## In<sub>6</sub>SbAs<sub>2</sub>P<sub>3</sub> (P31m, trigonal)
PBE results
remark: without LO-TO splitting
highest zone-center phonon: 292 cm⁻¹

## Pb<sub>3</sub>S<sub>2</sub>Se (Immm, orthorhombic)
PET-MAD-S 1.6 (machine-learned potential) results
remark: without LO-TO splitting
highest zone-center phonon: 200 cm⁻¹

## hafnium nitride iodide (HfNI) (R-3m, rhombohedral)
MACE-MPA-0+D3(BJ) (machine-learned potential) results
remark: without LO-TO splitting
highest zone-center phonon: 562 cm⁻¹

## Na<sub>3</sub>AgO<sub>2</sub> (R-3m, rhombohedral)
MACE-MPA-0+D3(BJ) (machine-learned potential) results
remark: without LO-TO splitting
highest zone-center phonon: 485 cm⁻¹

## tungsten trioxide (WO<sub>3</sub>) (Cmcm, orthorhombic), -3% uniaxial strain along [100]
revPBE results
remark: without LO-TO splitting
highest zone-center phonon: 974 cm⁻¹

## magnesium stannide (Mg<sub>2</sub>Sn) (Fm-3m, cubic), on the lattice of Mg2Pb
vdW-DF-cx results
remark: without LO-TO splitting
highest zone-center phonon: 240 cm⁻¹
lab value: unstrained Mg2Sn (antifluorite, Fm-3m): highest zone-centre phonon 221 cm⁻¹ (ceramic, 300 K, Raman spectroscopy)

## SrK<sub>2</sub>H<sub>2</sub>Br<sub>2</sub> (P4/mmm, tetragonal)
MACE-MPA-0+D3(BJ) (machine-learned potential) results
remark: without LO-TO splitting
highest zone-center phonon: 1230 cm⁻¹

## ordered AlP<sub>0.5</sub>Sb<sub>0.5</sub> (R3m, rhombohedral)
PBE results
remark: without LO-TO splitting
highest zone-center phonon: 404 cm⁻¹

## Mg<sub>3</sub>GeZn<sub>2</sub>O<sub>6</sub> (P3m1, trigonal)
MACE-MPA-0 (machine-learned potential) results
remark: without LO-TO splitting
highest zone-center phonon: 560 cm⁻¹

## PbGe (F-43m, cubic)
PBEsol results
remark: without LO-TO splitting
highest zone-center phonon: 179 cm⁻¹

## Zr<sub>2</sub>Pb<sub>2</sub>P<sub>3</sub>Cl<sub>3</sub> (P-6m2, hexagonal)
PET-MAD-S 1.6 (machine-learned potential) results
remark: without LO-TO splitting
highest zone-center phonon: 324 cm⁻¹

## ZnPbS<sub>2</sub> (R3m, rhombohedral)
PET-OMat-S (machine-learned potential) results
remark: without LO-TO splitting
highest zone-center phonon: 293 cm⁻¹

## CoInF<sub>4</sub> (P-43m, cubic)
CHGNet 0.3.0 (machine-learned potential) results
remark: without LO-TO splitting
highest zone-center phonon: 365 cm⁻¹

## BaClI (F-43m, cubic)
PBE+D3 results
remark: without LO-TO splitting
highest zone-center phonon: 109 cm⁻¹

## ordered GeSe<sub>0.25</sub>S<sub>0.75</sub> (Pm-3m, cubic)
PBEsol results
remark: without LO-TO splitting
highest zone-center phonon: 146 cm⁻¹

## GaAg<sub>6</sub>Sb (Pmm2, orthorhombic)
SevenNet-l3i5 (machine-learned potential) results
remark: without LO-TO splitting
highest zone-center phonon: 135 cm⁻¹

## LuScO<sub>3</sub> (R-3c, rhombohedral)
MACE-MPA-0 (machine-learned potential) results
remark: without LO-TO splitting
highest zone-center phonon: 598 cm⁻¹

## B2 nickel monoaluminide (Pm-3m, cubic), +1.6% biaxial strain in the (111) plane, other dimensions held
PBEsol results
remark: without LO-TO splitting
highest zone-center phonon: 299 cm⁻¹

## BiTlO<sub>3</sub> (Pbcm, orthorhombic), on the lattice of TlVO3
SevenNet-l3i5 (machine-learned potential) results
remark: without LO-TO splitting
highest zone-center phonon: 540 cm⁻¹

## herzenbergite (tin monosulfide), +2.4% biaxial strain in the (100) plane
rVV10 results
remark: without LO-TO splitting
highest zone-center phonon: 272 cm⁻¹

## HgZnSSe (R3m), +1% biaxial strain in the (0001) plane
Stillinger-Weber (force field) results
remark: without LO-TO splitting
highest zone-center phonon: 419 cm⁻¹

## ordered NiSn<sub>0.75</sub>Si<sub>0.25</sub> (Pm, monoclinic)
MACE-MPA-0 (machine-learned potential) results
remark: without LO-TO splitting
highest zone-center phonon: 316 cm⁻¹

## InBN<sub>2</sub> (P3m1, trigonal)
PBE results
remark: without LO-TO splitting
highest zone-center phonon: 1121 cm⁻¹

## rock-salt tin monophosphide
PBE+D3(BJ) results
remark: without LO-TO splitting
highest zone-center phonon: 136 cm⁻¹